DFT results

At the DFT-PBEsol level, a (11-20)-oriented surface of WNbTa2C2 (P3m1, #156) (7.7 Å thick) shows a DOS within ~0.2 eV of EF of 0.706 states/eV per atom.
According to DFT (LDA), a (11-20)-oriented surface of AlGa4As4Sb (R3m, #160) (8.1 Å thick) has an ionization potential of 5.08 eV.
At the DFT-r2SCAN level, Cs4F3Br (Pmmm, #47) (remark: doubtful) shows a harmonic mean of the directional hole effective masses of 1.083 m_e.
According to PBEsol+DMFT, a neutral As-on-I antisite in TlMnAsI6 (P312) (27-atom cell) has a largest long-lived d-shell local moment in the paramagnetic state of 4.837 μB and a maximum equal-time d-shell moment of 4.853 μB.
At the DFT-PBEsol level, the Cd_Li defect in ZnLiRbO2 (I-4m2, #119) (1 of 5 replaced) shows a calculated maximum gap around the Fermi energy of 1.542 eV and a calculated energy of the lowest unoccupied state relative to the highest occupied state of 0.000 eV.
According to LAK, the v_Se^{×} defect (next to 4 Sc) in Sc4YMgSe8 (R3m, #160) (vs. pure elements, 28 atoms/cell) (remark: doubtful: it includes the strain energy of another functional's geometry) has a ΔEf of 4.55 eV.
At the DFT-HSE06 level, Ba2BiSbO6 (R-3) shows a density of 7.451 g/cm^3, an average distance from each atom to its closest neighbor of 2.180 Å, a cell length a of 6.068 Å, a lattice parameter c of 14.71 Å, a Bi–neighbour distance averaged over the 6 closest atoms of 2.317 Å and a Sb–neighbour distance averaged over the 6 closest atoms of 1.999 Å. Experimentally, it has a = 6.057, c = 14.781 Å (diffraction).
According to DFT-HSE06, a (110)-oriented surface of W3Nb2Ta (P4/mmm, #123) (9.1 Å thick) has a calculated E_gap of 0.00 eV.
At the DFT-PBEsol level, the Pb_Mg defect in ordered Mg0.5Zn0.5Ag (Fm-3m, #225) (1 of 8 replaced) shows a substitution energy E_sub of 1.44 eV.
According to DFT-HSE06, a (001)-oriented surface of SnAu8 (I4/mmm, #139) (4.1 Å thick) (remark: doubtful: it includes the strain energy of another functional's geometry) has a γ_surf of 0.91 J m⁻².
According to DFT-HSE06, the Hf_La defect in La2SrO4 (Fd-3m, #227) (1 of 8 replaced) has a calculated maximum gap around the Fermi energy of 3.897 eV, a calculated energy of the lowest unoccupied state relative to the highest occupied state of 0.301 eV, a total spin magnetic moment of the cell of 1 μB and a maximum local spin moment of 0.034 μB.
At the DFT-PBEsol level, a neutral Hf-on-Ti antisite (site 2 of 3) in Hf2Ti3VN6 (Pm) (24-atom cell, from the pure elements) (remark: doubtful: it relaxed to a cell whose proportions differ from the given one's by over 8%) shows a ΔEf of 0.24 eV.
According to r2SCAN+rVV10, the Mn_Al defect in aluminum nitride (AlN) (F-43m, #216) (1 of 27 replaced) has a calculated maximum gap around the Fermi energy of 1.790 eV and a calculated energy of the lowest unoccupied state relative to the highest occupied state of 0.000 eV. Measurements on undoped AlN (zinc blende, F-43m) find a band gap of 5.34 eV (indirect).
At the r2SCAN+D3(BJ) level, the Mg_Zn^{×} defect in ZnMg5 (R32, #155) (48-atom supercell, Zn-rich conditions) shows a ΔEf of 0.01 eV.
At the DFT-r2SCAN level, PuOI (P4/nmm, #129) (remark: doubtful) shows a DOS within ~0.4 eV of EF of 0.917 states/eV per atom and a spin polarization near EF of 100 %.
According to BEEF-vdW, the v_Se^{×} defect (site 3 of 3) in TaHfSe3Te (P3m1, #156) (vs. pure elements, 24 atoms/cell) (remark: doubtful: it includes the strain energy of another functional's geometry) has a ΔEf of 3.16 eV.
According to r2SCAN+rVV10, the v_P^{×} defect (site 1 of 4) in ordered Ta0.75Nb0.25P (Pmm2, #25) (vs. pure elements, 32 atoms/cell) (remark: doubtful: it includes the strain energy of another functional's geometry) has a ΔEf of 4.65 eV.
At the DFT-r2SCAN level, the Si_Cu^{×} defect in Cu2TiZrSi4 (P4mm, #99) (cell size N_atoms = 32) shows a mean outward NN displacement Δr around the defect of 0.012 Å and a maximum host-atom displacement of 0.127 Å.
At the PET-OMAD-S (machine-learned potential) level, MgAu8Al2 (C2/m) shows an atomic volume of 16.5 A^3/atom.
According to PET-OMAD-S (machine-learned potential), a (10-10)-oriented surface of Au5Ta (P-62m, #189) (4.3 Å thick) has a γ_surf of 1.51 J m⁻².
According to HISS, a (11-20)-oriented surface of GaNaSi (P63/mmc, #194) (8.2 Å thick) has a calculated minimum vertical band gap of 0.834 eV.
At the DFT-r2SCAN level, MnCaCs2F6 (Fm-3m, #225) shows a maximum local spin moment of 4.457 μB.
According to BLYP, CuAgYMg (F-43m, #216) has a DOS within ~0.4 eV of EF of 0.666 states/eV per atom.
According to MACE-MPA-0 (machine-learned potential), SnInO2 (C2/m, #12) has an atomic volume of 16.4 A^3/atom.